Simulation summary

* Ti4VN4 [I4/m]: r2SCAN meta-GGA site magnetic moment (max.) 1.22 μ_B, magnetisation μ0M 0.17 T, magnitude of the spin polarization at the Fermi level 36 %, energy by which FM order is favored over the best competing order 31 meV per magnetic atom
* Cu2(PO4)F [C2/c, No. 15]: r2SCAN+U site magnetic moment (max.) 0.77 μ_B, magnetisation μ0M 0.00 T, energy by which FM order is favored over the best competing order -10 meV per magnetic atom
* NiTiTeO6 [P42nm]: r2SCAN+U site magnetic moment (max.) 1.71 μ_B, magnetisation μ0M 0.00 T, energy by which FM order is favored over the best competing order -5 meV per magnetic atom
* Ta2VC3 [C2/m, No. 12]: r2SCAN meta-GGA site magnetic moment (max.) 0.83 μ_B, magnetisation μ0M 0.00 T, magnitude of the spin polarization at the Fermi level 0.00 %, energy by which FM order is favored over the best competing order -27 meV per magnetic atom
* Fe6RhSi [P4/mmm, No. 123]: r2SCAN meta-GGA site magnetic moment (max.) 2.81 μ_B, magnetisation μ0M 2.05 T, magnitude of the spin polarization at the Fermi level 49 %, energy by which FM order is favored over the best competing order 71 meV per magnetic atom
* Li2Co3O6 [Cc]: r2SCAN+U+rVV10 site magnetic moment (max.) 1.00 μ_B, magnetisation μ0M 0.00 T, energy by which FM order is favored over the best competing order -5 meV per magnetic atom
* V5Mn4Ru [P4/mmm, No. 123]: r2SCAN meta-GGA site magnetic moment (max.) 2.73 μ_B, magnetisation μ0M 0.03 T, magnitude of the spin polarization at the Fermi level 2 %
* BiCo2O6 [P-31m]: HSE06 hybrid DFT (remark: the magnetic order is undecided) site magnetic moment (max.) 0.94 μ_B, magnetisation μ0M 0.00 T, energy by which FM order is favored over the best competing order 0.0 meV per magnetic atom
* Fe3Pd [Fm-3m, No. 225]: r2SCAN meta-GGA site magnetic moment (max.) 3.17 μ_B, magnetisation μ0M 2.09 T, magnitude of the spin polarization at the Fermi level 57 %, energy by which FM order is favored over the best competing order 171 meV per magnetic atom
* Nd2Ga2Ge [Cmcm, No. 63]: r2SCAN meta-GGA (remark: 4f moments left out; the magnetic order is undecided) site magnetic moment (max.) 0.15 μ_B, magnetisation μ0M 0.00 T, magnitude of the spin polarization at the Fermi level 0.00 %, energy by which FM order is favored over the best competing order 0.0 meV per magnetic atom
* EuGd2S4 [I-42d, No. 122]: r2SCAN meta-GGA (remark: the magnetic order is undecided) site magnetic moment (max.) 7.00 μ_B, magnetisation μ0M 0.53 T, energy by which FM order is favored over the best competing order -2 meV per magnetic atom
* NdCo2AsN [Cmcm, No. 63]: r2SCAN meta-GGA (remark: 4f moments left out) site magnetic moment (max.) 1.23 μ_B, magnetisation μ0M 0.00 T, magnitude of the spin polarization at the Fermi level 0.00 %, energy by which FM order is favored over the best competing order -12 meV per magnetic atom
* Dy3Se2 [R-3m, No. 166]: r2SCAN+rVV10 (remark: 4f moments left out) site magnetic moment (max.) 0.16 μ_B, magnetisation μ0M 0.09 T, magnitude of the spin polarization at the Fermi level 40 %
* clinopyroxene CaMnSi2O6: r2SCAN+U site magnetic moment (max.) 4.22 μ_B, magnetisation μ0M 0.00 T, energy by which FM order is favored over the best competing order -9 meV per magnetic atom
* Ni5GeO4(BO3)2 [Pnma]: r2SCAN+U site magnetic moment (max.) 1.70 μ_B, magnetisation μ0M 0.00 T, energy by which FM order is favored over the best competing order -18 meV per magnetic atom
* Ba2CoO4 [Pnma, No. 62]: r2SCAN meta-GGA site magnetic moment (max.) 2.90 μ_B, magnetisation μ0M 0.00 T, energy by which FM order is favored over the best competing order -19 meV per magnetic atom; vs measured: Ba2CoO4 (monoclinic, P21/c): ordered moment = 2.69 μB (single crystal, for Co, 5 K, single-crystal neutron diffraction)
* NaV3O7 [Pmmn, No. 59]: HSE06 hybrid DFT site magnetic moment (max.) 0.68 μ_B, magnetisation μ0M 0.00 T, energy by which FM order is favored over the best competing order -3 meV per magnetic atom
* Mn3O2F4 [P42/mnm]: r2SCAN meta-GGA site magnetic moment (max.) 4.18 μ_B, magnetisation μ0M 0.00 T, energy by which FM order is favored over the best competing order -40 meV per magnetic atom
* CaW2O6 [Pnma, No. 62]: r2SCANh (remark: the magnetic order is undecided) site magnetic moment (max.) 0.24 μ_B, magnetisation μ0M 0.11 T, energy by which FM order is favored over the best competing order 5 meV per magnetic atom
* Sc3MoN4 [P2/c, No. 13]: r2SCAN meta-GGA site magnetic moment (max.) 0.93 μ_B, magnetisation μ0M 0.00 T
* dysprosium ferrite orthoferrite: r2SCAN+U (remark: 4f moments left out) site magnetic moment (max.) 3.93 μ_B, magnetisation μ0M 0.00 T, energy by which FM order is favored over the best competing order -207 meV per magnetic atom; vs measured: saturation magnetisation = 0.0128 T (orthoferrite, weak net moment)
* Fe7Co [Im-3m, No. 229]: r2SCAN meta-GGA site magnetic moment (max.) 2.82 μ_B, magnetisation μ0M 2.55 T, magnitude of the spin polarization at the Fermi level 64 %, energy by which FM order is favored over the best competing order 181 meV per magnetic atom
* CuNi3O6 [P-1, No. 2]: r2SCAN meta-GGA (remark: the magnetic order is undecided) site magnetic moment (max.) 0.79 μ_B, magnetisation μ0M 0.11 T, magnitude of the spin polarization at the Fermi level 100 %
* Na2Ti2As2O [I4/mmm]: r2SCAN meta-GGA site magnetic moment (max.) 0.49 μ_B, magnetisation μ0M 0.00 T, energy by which FM order is favored over the best competing order -20 meV per magnetic atom